r²SCAN run on SnSi₂O₆ in C222 finished: cell volume per atom = 16.1 Å^3/atom
GGA-PBE run on Sr2TiRuO6 in P4/mbm, +2% biaxial strain in the (001) plane finished: lattice parameter a = 5.661 Å, c = 7.875 Å, density ρ = 5.528 g/cm^3, average nearest-neighbor distance = 2.113 Å, smallest first-neighbour distance of ruthenium = 1.995 Å, longest Ru–X distance (X = first-shell neighbor) = 2.029 Å
GGA-PBEsol run on ordered GaP₀.₅As₀.₅ in Pmn2₁ finished: calculated Eg = 0.83 eV [experiment: GaP0.5As0.5 (alloy, F-43m): band gap 2.05 eV]
MS2 run on ordered CsAl₀.₅Ga₀.₅S₂ in C2, (001) plane strained biaxially by -1.2% finished: me* = 0.44 mₑ
PBEsol+D3(BJ) run on CuInC2O6 in R-3, +0.75% biaxial strain in the (0001) plane finished: strain-induced change in total energy = 0.688 meV per atom, average in-plane stress (σxx + σyy)/2 (tensile > 0) = 1.411 GPa
RPBE run on SnGe₂O₆ in C222 finished: formation energy from the elements = -1.36 eV per atom
GGA-PBE run on MnFe2CoPd2 in P2/m finished: density of states N(E) averaged over approximately EF ± 0.2 eV = 0.845 states/eV per atom, electron spin polarization in an energy window around EF = -64.17 %, highest spin moment of any atom = 3.568 μB
GLLB-SC run on SnNb₂O₆ in P3̄m1, at a pressure of 6 GPa finished: calculated Eg = 1.39 eV [experiment: SnNb2O6 (C2/c) at ambient pressure: optical gap 2.33 eV (roughly, with about 2.45 eV in most powders from a flux, at an unstated temperature, by diffuse reflectance)]
PET-OMAD-S (machine-learned potential) run on TaSe₂, 2D sheet finished: average in-plane Young's modulus Y2D = 70.24 N/m
GGA-PBE run on CoSrOS in Pmmm, at a pressure of 2 GPa finished: density of states N(E) averaged over approximately EF ± 0.2 eV = 0.662 states/eV per atom, average electron speed at the Fermi level = 3.333 10⁵ m/s, electron spin polarization in an energy window around EF = -76.00 %, highest spin moment of any atom = 1.821 μB
GGA-PBE run on TiO₂ in Fd3̄m, at a pressure of 4.5 GPa finished: one-third of the trace of the high-frequency dielectric tensor = 3.185, long-wavelength refractive index n∞ averaged over polarisation directions = 1.784, optical birefringence (extraordinary minus ordinary) = 0.000 [experiment: TiO2 (anatase, I41/amd) at ambient pressure: refractive index 2.55 (powder); TiO2 (rutile, P42/mnm) at ambient pressure: electronic permittivity 7.37 (weighted mean over directions), size of the birefringence 0.287 (visible)]
GGA-PBE run on VN in P4/nmm, at a pressure of 2 GPa finished: lattice parameter a = 2.872 Å, c = 4.217 Å, density ρ = 6.200 g/cm^3, average nearest-neighbor distance = 2.040 Å, smallest first-neighbour distance of nitrogen = 2.040 Å, longest N–X distance (X = first-shell neighbor) = 2.166 Å [experiment: VN (cubic, Fm-3m) at ambient pressure: density 6.11 g/cm³]
WC run on MgRbF₃ in Pm3̄m, fixed KMgF₃ cell finished: incompressibility = 88 GPa
DFT-LDA run on ordered Zr₀.₅Ti₀.₅Ge in Amm2, (001) plane strained biaxially by +1% finished: cell volume per atom = 16.8 Å^3/atom
PET-OMat-S (machine-learned potential) run on Pt4AgZnIn2 in P4/mmm finished: incompressibility = 153 GPa
GFN1-xTB (tight binding) run on ordered Al₀.₂₅Ga₀.₇₅N in Cm, Cm atomic arrangement with 42% mixed pairs finished: cell volume per atom = 12.8 Å^3/atom